When KYF4 (potassium yttrium tetrafluoride) (No. 166) (-2.4% uniaxial strain along [11-20]) is calculated with PET-MAD-S 1.6 (machine-learned potential), the atomic volume is 16 Å3/atom. Experimentally, unstrained KYF4 (P32) has a volume of 16.39 Å³/atom (293 K, diffraction).
When FeOCl (P2/c) (-1.5% uniaxial strain along [100], other dimensions held) is calculated with HSE03 (remark: doubtful: it includes the strain energy of another functional's geometry), the energy relative to the unstrained structure is -0.221 meV atom⁻¹.